Calculated properties

mBJ predicts that monoclinic Pb3Ta2O8 (C2, no. 5) has a reciprocal of the direction-averaged inverse hole effective mass of 1.570 m₀.

r2SCAN0 predicts that γ-germanium nitride (Fd-3m, no. 227) ((001) plane strained biaxially by +0.75%) has a calculated lowest direct band-gap energy E_dir of 4.324 eV.

PBE predicts that rock salt aluminum nitride has a calculated lowest direct band-gap energy E_dir of 5.432 eV. As measured, AlN (F-43m) has a smallest direct gap of 5.93 eV (film, spectroscopic ellipsometry).

SevenNet-l3i5 (machine-learned potential) gives trigonal CoNi2Si6 (P-3m1, no. 164) a ΔHf of -0.42 eV/atom.

PBE gives Ta7CrN8 (P-3m1) a DOS within ~0.4 eV of EF of 0.362 states/eV per atom.

CHGNet 0.3.0 (machine-learned potential) predicts that ilmenite sodium antimonate (R-3, no. 148) has a volume of 13.6 Å3/atom. When it is measured, the volume is 12.92 Å³/atom (diffraction).

r2SCAN gives tetragonal Co2FeIn (P4/mmm, no. 123) a calculated VBM–CBM gap of 0.00 eV.

PBE+D3(BJ) predicts that Bi2Sb2S3Te3 (Cm) has a ΔHf of -0.26 eV/atom.

LDA gives CsCl-type sodium bromide a volume of 23.5 Å3/atom. As measured, NaBr (Fm-3m) has a volume of 26.65 Å³/atom (305 K, diffraction).

PBE predicts that TiNbGa2 (Pmmm) (-0.75% biaxial strain in the (001) plane) has a DOS within ~0.2 eV of EF of 0.520 states/eV per atom, a mean Fermi speed of 4.647 10⁵ m/s, an energy difference ΔE with respect to the unstrained lattice of 1.264 meV atom⁻¹ and an average in-plane stress (σxx + σyy)/2 (tensile > 0) of -1.908 GPa.

PBEsol predicts that monoclinic Si2GeSn (Cm, no. 8) ((001) plane strained biaxially by -1%) has a lattice parameter along the a axis of 20.96 angstrom, a cell length b of 4.009 angstrom, a lattice constant c of 6.724 angstrom, a mass density of 4.364 g cm⁻³, a mean distance to the closest neighbouring atom of 2.420 angstrom and a shortest Ge–neighbor distance in the first coordination shell of 2.362 angstrom.

non-SCC DFTB (tight binding) gives 4H-SiC (P63mc) (+2.4% uniaxial strain along [1-100]) a frequency of the lowest Γ-point optical mode (negative values denote imaginary frequencies) of 195.3 1/cm.

LDA predicts that SiGe5P8 (Pm) has a ΔHf of 0.21 eV/atom.

vdW-DF gives tetragonal Mo4CoPtNi2 (P4/mmm, no. 123) a DOS within ~0.2 eV of EF of 0.847 states/eV per atom, a spin polarisation of the electronic states near the Fermi level of 2.12 % and a largest atomic spin magnetic moment of 0.658 μB.

PET-OMat-S (machine-learned potential) gives tetragonal La2ScVO6 (P4/mmm, no. 123) (remark: without LO-TO splitting) a highest Γ-point phonon frequency of 758 1/cm.

PET-MAD-S 1.6 (machine-learned potential) gives BaHgO2 (R-3m) (+1.6% uniaxial strain along [1-100]) a volume of 24.0 Å3/atom. When unstrained BaHgO2 (P6322) is measured, the volume is 20.59 Å³/atom (diffraction).

MACE-MPA-0 (machine-learned potential) predicts that wurtzite zinc oxide (+1.6% axial strain along [1-100] at fixed cross-section) has a frequency of the lowest Γ-point optical mode (negative values denote imaginary frequencies) of 92.96 1/cm.

PBE gives monoclinic Mg2CdZnS4 (Cm, no. 8) a me* of 0.21 m₀.

LDA predicts that monoclinic PbWSe4 (P2/m, no. 10) (remark: doubtful: it includes the strain energy of another functional's geometry) has a ΔHf of -0.22 eV/atom.

MACE-MPA-0 (machine-learned potential) predicts that Cs3Bi (Fm-3m) (at 2 GPa) has a volume of 44.6 Å3/atom.

LDA gives beta-Nb2N (P-31m) (-3.6% biaxial strain in the (0001) plane) a volume of 12.5 Å3/atom.

HSEsol gives zinc blende boron phosphide (-0.5% [111] uniaxial strain) a calculated lowest direct band-gap energy E_dir of 4.282 eV. Measurements on BP (F-43m) find a smallest direct gap of 4.25 eV (film, photo- and electroreflectance).

PBEsol gives rhombohedral Ni3SO6 (R3, no. 146) a me* of 1.81 m₀.

PBEsol predicts that tetragonal Cs2SnCdCl6 (P4/mmm, no. 123) has a ΔHf of -1.50 eV/atom.

PBEsol predicts that monoclinic Ge3Si3N8 (Pm, no. 6) ((100) plane strained biaxially by -1%) has a calculated lowest direct band-gap energy E_dir of 3.391 eV.

PBEsol gives CoCuAl (I4mm) a ρλ figure of merit for basal-plane transport of 12.31 10⁻¹⁶ Ω m², a ρ × λ parallel to the c axis of 11.06 10⁻¹⁶ Ω m², a VRH Poisson's ratio of 0.300, a vL (polycrystal) of 6.258 km s⁻¹, an aggregate shear-wave velocity VS of 3.345 km s⁻¹ and a Debye temperature ΘD from the average sound velocity of 492.4 K.

PET-OMAD-S (machine-learned potential) gives Fe2P-type Pt2Ge (+0.75% [1-100] uniaxial strain) a volume of 15.2 Å3/atom.

PBE gives Mg2CdZnO4 (P4/mmm) (+2% uniaxial strain along [110]) a volume of 11.2 Å3/atom.

HSE06@PBE gives trigonal Mg2CdZn3O6 (P3m1, no. 156) a calculated VBM–CBM gap of 2.83 eV.

PBEsol predicts that Ti2CN (Pmmm) (Pmmm order) has a ΔHf of -1.43 eV/atom.

LDA gives trigonal CaMg2Bi2 (P-3m1, no. 164) (-1.5% [0001] uniaxial strain) (remark: without LO-TO splitting) a highest Γ-point phonon frequency of 242 1/cm.

mBJ predicts that tetragonal hafnium oxide has a me* of 0.97 m₀.